r²SCAN+rVV10 predicts that Ge6InSe8 (space group R-3) has a magnetic moment of 0.00 Bohr magnetons per atom.
r²SCAN+rVV10 gives the (001) IPtSb surface (space group Pmmn) an E_surf of 0.15 J m-2.
r2SCAN predicts that Ba4Ca3 (space group I4/mmm) has a highest magnetic moment on any atom of 0.09 μB, a saturation magnetic polarisation J_s of 0.00 T and a spin polarization ratio at the Fermi energy (absolute value) of 0.00 %.
r²SCAN0 gives Ba16O15S (space group Im-3m) a magnetic moment of 0.00 Bohr magnetons per atom.
r2SCAN gives tau-Al3B6Co20 a density of 7.83 g/cm3, a signed distance to the hull of all other phases (positive above) of 36 meV/atom, an E_coh of 5.11 eV/atom and an electronic DOS g(E_F) of 0.86 per eV per atom.
r2SCAN gives the (103) Al2Mg5Sr surface (space group Immm) an E_surf of 0.74 J m-2.
r²SCAN+rVV10 predicts that the (211) B4CeNi surface (space group I4/mmm) (nonmagnetic calculation) has an E_surf of 2.64 J m-2.
r2SCAN gives F2O6S2Zn (space group P-3) an average volume per atom of 13.6 Å^3/atom.
r2SCAN gives BaBiPd2 (space group Pnma) a magnetic moment of 0.00 Bohr magnetons per atom.
PBEsol predicts that C4Hf3Zr (space group Pm-3m) has a modulus of rigidity of 186 GPa and a tensile modulus of 445 GPa.
r2SCAN gives Fe3GaSi2 (space group P212121) a bulk modulus K of 175 GPa.
r2SCAN gives BSZr2 MAX phase a magnetic moment of 0.00 Bohr magnetons per atom.
r²SCAN+rVV10 gives Sc3SeS2 (space group C2/m) an E_form of -2.05 eV/atom.
r²SCAN+D4 predicts that the (01-12) surface of BiAs (space group R3m) has an E_surf of 0.46 J m-2.
HSE06 predicts that Al32PN31 (space group P-43m) has a calculated VBM–CBM gap of 3.37 eV.
rev-vdW-DF2 gives AsO3Tl (space group R-3) a density of 6.56 g/cm3 and a signed distance to the hull of all other phases (positive above) of -28 meV/atom.
PBEsol predicts that Sc4C3 (space group I-43d) has an E_form of -0.55 eV/atom.
HSEsol gives BaTa2O6 (space group P-31m) a calculated VBM–CBM gap of 5.95 eV. As measured, BaTa2O6 (orthorhombic) has a band gap of 4.1 eV.
r²SCAN+rVV10 gives Rb4SCl2 (space group I41/amd) a density of 2.87 g/cm3, a signed distance to the hull of all other phases (positive above) of 41 meV/atom and an E_coh of 3.08 eV/atom.
r2SCAN gives C6Ta5V (space group C2/m) a magnetic moment of 0.00 Bohr magnetons per atom.
r²SCAN+rVV10 gives CsCeCuTe4 (space group P4/nmm) a magnetic moment of 0.00 Bohr magnetons per atom.
r2SCAN gives the (001) MoNZr surface (space group P4/nmm) a work function φ of 2.80 eV.
r2SCAN gives CoPrSi (space group P4/nmm) a density of 6.47 g/cm3, a signed distance to the hull of all other phases (positive above) of -62 meV/atom and an electronic DOS g(E_F) of 0.31 per eV per atom.
HSE06 predicts that BaGa3LaO7 (space group Cmm2) has a calculated minimum direct energy gap of 5.13 eV, a calculated band gap with SOC of 5.11 eV, a density of 5.48 g/cm3 and a signed distance to the hull of all other phases (positive above) of -16 meV/atom.
r2SCAN gives the (310) C3La2N6 surface (space group C2/c) an E_surf of 0.70 J m-2.
r²SCAN+rVV10 predicts that orthorhombic perovskite CrLaO3 has an E_form of -3.26 eV/atom. Measurements on it find a formation enthalpy of -1536 kJ/mol (298.15 K, from solid-state cell emf measured at 875-1175 K).
r2SCAN gives Be2N3P (space group Cmc21) a density of 3.22 g/cm3 and an E_coh of 5.38 eV/atom.
the study of a defect (r²SCAN, along one configuration coordinate) gives a Mn(Zr) center in O3PbZr (space group Pbam) a defect luminescence FWHM at 300 K of 0.75 eV and a HR factor of the defect of 18.9.
r²SCAN+D4 predicts that CSc2 (space group P-3m1) has a density of 3.16 g/cm3, a signed distance to the hull of all other phases (positive above) of 27 meV/atom and an electronic DOS g(E_F) of 0.44 per eV per atom.
r²SCAN+rVV10 predicts that As7AuIn24Se24 (space group P1) has a density of 5.46 g/cm3, a signed distance to the hull of all other phases (positive above) of 48 meV/atom and an E_coh of 3.28 eV/atom.
r²SCAN+rVV10, against HSE06's band edges gives an Os(Ta) center in As3Ba3OTa (space group Pnma) an E_C − E_D of 0.79 eV, an acceptor CTL w.r.t. VBM of 0.98 eV, a depth ΔE of the deepest defect level from the closer of E_c and E_v of 0.79 eV, a peak emission energy E_em of the defect of 0.59 eV and a classical barrier for nonradiative carrier capture of 0.33 eV.
r2SCAN predicts that PPd8Zn2 (space group C2/m) has a magnetic moment of 0.00 Bohr magnetons per atom.